Calculated properties

| Compound | Symmetry | Theory | Computed band gap E_g [eV] | experimental value |
|---|---|---|---|---|
| TlCuMnSe2 | I-4m2, #119 | DFT-HSE06 | 1.87 | - |
| Li2CuSn | F-43m | DFT-r2SCAN | 0.00 | - |
| PdBrF | P3m1, #156 | evGW0 | 2.39 | - |
| α-yttrium fluorosulfide | P4/nmm, #129 | DFT-HSE06 | 2.28 | - |
| behoite (beryllium hydroxide) | - | DFT-HSE06 | 7.28 | - |
| SrCuSeF | P4/nmm | DFT-HSE06 | 2.49 | SrCuSeF (P4/nmm): optical gap 2.8 eV (at an unstated temperature, by optical transmission, on a film) |
| LuO(OH) | P21/m | DFT-r2SCAN | 4.43 | - |
| Hg3Se2Cl2 | P-4m2, #115 | DFT-HSE06 | 0.75 | Hg3Se2Cl2 (I213): band gap 3.2 eV (diffuse reflectance) |
| PbBi2Po2Te2 | R-3m | DFT-HSE06 | 0.57 | - |
| CsRbSiTe3 | C2/m | r²SCAN+rVV10 | 1.18 | - |
| K8Li6Be6GeF30 | P3, #143 | DFT-HSE06 | 8.35 | - |
| Cs2LiInF6 | Fm-3m | DD-r²SCANH with spin-orbit coupling | 10.59 | - |
| Zn2GeSe4 | P-42m, #111 | DD-RSH-CAM with spin-orbit coupling | 1.88 | - |
| nevskite (bismuth monoselenide) | - | DFT-HSE06 | 0.00 | - |
| LiSbS2 | Pmn2_1, #31 | DFT-HSE06 | 1.03 | - |
| LaOs3Al2 | P6/mmm, #191 | DFT-PBE | 0.00 | - |
| TlZnMoO4(OH) | P3_1, #144 | DD-r²SCANH with spin-orbit coupling | 5.20 | - |
| Sr3Be2P2F4 | I4/mmm, #139 | DFT-HSE06 | 2.12 | - |
| PtHfO4 | Cmmm, #65 | GW (G0W0@r²SCAN) | 2.34 | - |
| Ba2CaMoO6 | Fm-3m | DFT-HSE06 | 3.46 | - |
| Tl2Ag2ThTe4 | C2/m | DFT-HSE06 | 1.40 | - |
| ThC3 | R-3m, #166 | DFT-r2SCAN | 1.57 | - |
| IrTeCl | C2/m | r²SCAN+rVV10 | 1.05 | - |
| chalcopyrite NaPN2 | I-42d | DFT-HSE06 | 6.16 | - |